{"formula": "Ni₂HfGa", "sg": "P6₃/mmc, No. 194", "xc": "revTPSS", "magnetic moment [μB per atom]": 0.00}
{"formula": "Ti₃W₂N₆", "sg": "P6₃mc, No. 186", "xc": "a learned potential, on a structure that the potential relaxed and DFT didn't", "volume by a learned potential, on a structure that it relaxed and DFT didn't [Å³ per atom]": 10.06, "formation energy by a learned potential, on a structure that it relaxed and DFT didn't [eV per atom]": -0.936, "energy above rivals by a learned potential, on a structure that it relaxed and DFT didn't [meV per atom]": 214}
{"formula": "TlAlS2", "sg": "I-42d", "xc": "HSE06 hybrid DFT", "calculated band gap [eV]": 3.06}
{"formula": "LiNdCo₂₆Ni₁₄InAl₃B₁₂", "sg": "R3m, No. 160", "xc": "RPBE", "remark": "on (0001)", "potential of zero charge in RPBE [V]": -1.04, "double layer's capacitance in RPBE [μF/cm²]": 15.0}
{"formula": "Na₂Lu₄Si₈PN₁₇", "sg": "Cm, No. 8", "xc": "r2SCAN meta-GGA", "volume [Å³ per atom]": 11.8}
{"formula": "Y3Ni2Sn3", "sg": "Cmcm", "case": "(010) surface", "xc": "r2SCAN meta-GGA", "adsorption energy of H2O by r2SCAN [eV]": -0.99, "adsorption energy of NH3 by r2SCAN [eV]": -1.09, "adsorption energy of H2O less that of NH3 by r2SCAN [eV]": 0.11}
{"formula": "La₄Ge₃", "sg": "I4̄3d, No. 220", "case": "(211) surface plane", "xc": "r²SCAN+rVV10", "surface energy [J/m²]": 1.14}
{"formula": "La₅Cu₃Ga₂Si₃BrF", "sg": "R3m, No. 160", "xc": "r²SCAN+rVV10", "magnetic moment [μB per atom]": 0.00}
{"formula": "Ba₂LaReO₆", "sg": "I4/m, No. 87", "xc": "r2SCAN meta-GGA", "largest atomic moment [μB]": 0.85, "magnetisation [T]": 0.00, "size of the spin polarisation at Fermi level [%]": 0.00, "lead of parallel spins over the best other order [meV per magnetic atom]": -18}
{"formula": "HfSnS₃", "sg": "Pnma, No. 62", "xc": "r2SCAN meta-GGA", "volume [Å³ per atom]": 24.7, "measured": "volume = 23.42 Å³/atom (diffraction)"}
{"formula": "WTeSe", "sg": "P2₁/m, No. 11", "xc": "r²SCAN+rVV10", "formation energy [eV per atom]": -0.35}
{"formula": "CaCoPt₄AuSn", "sg": "P4/mmm, No. 123", "xc": "r2SCAN meta-GGA", "shear modulus [GPa]": 60, "Young's modulus [GPa]": 158}
{"formula": "CrGa₄", "sg": "Im3̄m, No. 229", "case": "(411) surface plane, non-spin-polarized", "xc": "r2SCAN meta-GGA", "surface energy [J/m²]": 1.71}
{"formula": "NaSr₂LuHfO₆", "sg": "Cc, No. 9", "xc": "r2SCAN meta-GGA", "magnetic moment [μB per atom]": 0.00}
{"formula": "Ta2ReC2", "sg": "I4/mmm", "xc": "GGA-PBEsol", "volume [Å³ per atom]": 11.8}
{"formula": "Ti₄BeGe₅Sb₂", "sg": "Amm2, No. 38", "case": "(001) surface plane", "xc": "r2SCAN meta-GGA", "surface energy [J/m²]": 0.84}
{"formula": "MnNiAl₂", "sg": "Fm3̄m, No. 225", "case": "non-spin-polarized", "xc": "r2SCAN meta-GGA", "density [g/cm³]": 5.90, "cohesive energy [eV/atom]": 4.08, "states at Fermi level [per eV per atom]": 0.531}
{"formula": "Nb₂Co₂AlSb", "sg": "P4̄m2, No. 115", "case": "(001) surface plane, non-spin-polarized", "xc": "r2SCAN meta-GGA", "remark": "may be polar", "surface energy [J/m²]": 2.40}
{"formula": "Ta24Os5Ir3", "sg": "Im-3", "case": "(100) surface", "xc": "r2SCAN meta-GGA", "surface energy [J/m²]": 3.13}
{"formula": "Mg₇VO₈", "sg": "Fm3̄m, No. 225", "xc": "r2SCAN meta-GGA", "bulk modulus [GPa]": 170}
{"formula": "CsGaTe₂", "sg": "I4̄2d, No. 122", "xc": "r²SCAN+rVV10", "volume [Å³ per atom]": 38.6, "measured": "CsGaTe2 (C2/c): volume = 38.40 Å³/atom (diffraction)"}
{"formula": "Ti₇B₄O₃", "sg": "Immm, No. 71", "xc": "r2SCAN meta-GGA", "bulk modulus [GPa]": 229}
{"formula": "HfTa2B2C2", "sg": "P-6m2", "xc": "GGA-PBEsol", "volume [Å³ per atom]": 10.4}
{"formula": "RbNb₄O₁₀", "sg": "P2₁/c, No. 14", "xc": "r2SCAN meta-GGA", "bulk modulus [GPa]": 40}